Q: What does rVV10 give for a neutral W-on-Ta antisite defect (WTa) in tantalum tungsten sulfide (TaWS4) (space group #187) (24-atom supercell, elemental reference states) (remark: doubtful: it includes the strain energy of another functional's geometry)?
A: The formation energy is 0.51 eV.

Task: estimate the GGA-PBEsol result for ordered Sn0.5Ge0.25Si0.25 (space group #42).
Answer: volume 22.0 Å³/atom

Q: What does r²SCAN give for the (110) surface of Ti4CN3 (space group P4/mmm) (8.5 Å film) (remark: doubtful: it includes the strain energy of another functional's geometry)?
A: The surface energy is 1.48 J/m2.

Task: estimate the MACE-MPA-0+D3(BJ) (machine-learned potential) result for a neutral Hf interstitial in HfZr2TiO8 (space group I-42m) (24-atom cell, from the pure elements).
Answer: formation energy 1.81 eV

Q: What does GGA-PBE give for a (11-20)-oriented ordered In0.4Ga0.4Al0.2P surface (space group #160) (6.0 Å thick)?
A: The calculated smallest direct gap is 0.758 eV.

Q: What does GGA-PBE give for Hf2Sn2TeS3Se4 (space group P1)?
A: The energy of mixing from HfSnS2Se2 and HfSnTe2Se2 in the C2 structure is 2.716 meV/atom.

Q: What does GGA-PBE give for lithium bismuth oxide (Li7BiO6) (space group #146)?
A: The calculated widest gap near the Fermi level is 3.245 eV and the calculated gap between filled and empty levels is 2.117 eV.

Q: What does GGA-PBEsol give for Al4PSb2As (space group I-4)?
A: The Vickers hardness (empirical estimate) is 5.238 GPa, the longitudinal speed of sound in a polycrystal is 5.438 km/s, the transverse speed of sound in a polycrystal is 3.033 km/s and the elastic Debye temperature is 343.0 K.

Task: estimate the GGA-PBEsol result for Sc4MgZnO8 (space group F-43m).
Answer: density 3.981 g/cm³, mean distance to the nearest neighbour 2.044 Å, lattice constant a 8.721 Å, mean distance from Zn to its 4 nearest neighbours 2.018 Å and mean distance from Mg to its 4 nearest neighbours 2.026 Å

Task: estimate the r2SCAN+rVV10 result for SnGe2Sb6S3Te9 (space group Cm).
Answer: calculated gap between filled and empty levels 0.161 eV

Q: What does AM05 give for Ge substituting for Al in CuAlSi2O6 (space group C2/c) (1 in 4)?
A: The calculated widest gap near the Fermi level is 1.460 eV and the calculated gap between filled and empty levels is 0.494 eV.

Q: What does r²SCAN give for HfGeO4 (space group #65)?
A: The mean electron effective mass is 0.37 m_e.

Task: estimate the GGA-PBE result for the (001) surface of monoclinic CuF2 (space group P21/c) (9.4 Å film).
Answer: work function 7.24 eV

Task: estimate the r²SCAN result for Ge substituting for Ga (GeGa) (site 1 of 2) in ordered Ga0.25Al0.75N (space group #8) (1 in every 4 substituted).
Answer: lattice constant a 10.13 Å, lattice constant b 6.275 Å, lattice constant c 7.422 Å, mean distance from the doped site to its 4 nearest neighbours 1.999 Å and change in volume per atom 1.220 %

Q: What does rVV10 give for a sheet of TiVTe4 (space group P2/m) (1 layer)?
A: The formation energy is -0.33 eV/atom.

Q: What does vdW-DF-cx give for Al2NP (space group #156) (with -2% equibiaxial strain parallel to (0001) in the ordered crystal's frame)?
A: The calculated gap between filled and empty levels is 0.000 eV.

Q: What does r²SCAN give for the (100) surface of RuNiSnSi (space group Pmn21) (7.4 Å film)?
A: The work function is 4.56 eV.

Task: estimate the GGA-PBEsol result for a slab model of the (0001) surface of strontium cadmium phosphide (SrCd2P2) (film thickness ~15 Å, plane indexed on the ordered lattice, Pb replacing the outermost Cd atoms).
Answer: calculated band gap 0.33 eV

Task: estimate the GGA-PBE result for Pb substituting for Pt (PbPt) in L11 PtPd (space group #166) (1 in every 16 substituted) (remark: doubtful).
Answer: density of states within about 0.4 eV of the Fermi level 1.480 states/eV per atom

Q: What does GGA-PBEsol give for a slab model of the (100) surface of osmium antimonide (OsSb2) (≈9-Å-thick layer)?
A: The work function is 4.64 eV.

Experimentally, Si (Fd-3m) has a volume of 20.02 Å³/atom (300 K, diffraction).
Q: What does GGA-PBE give for hexagonal diamond Si (space group P63/mmc)?
A: The volume is 20.4 Å³/atom.

Task: estimate the GGA-PBEsol result for a (110)-oriented surface of gupeiite (Fe3Si) (5.9 Å thick).
Answer: mean distance to the nearest neighbour 2.391 Å, distance between the film's outermost nuclei 3.997 Å and shortest distance between two atoms 2.377 Å

Q: What does PBE+D3(BJ) give for a neutral Ti-site vacancy (VTi) in titanium platinum selenide (TiPt2Se6) (space group #164) (periodic cell with 36 atoms)?
A: The mean outward shift of the defect site's first shell of neighbours is -0.011 Å and the largest shift of a host atom is 0.146 Å.

Task: estimate the r²SCAN result for a neutral H interstitial in alpha-NaAlO2 (space group R-3m) (52-atom cell).
Answer: net spin moment of the cell 1 μB and largest spin moment on one atom 0.545 μB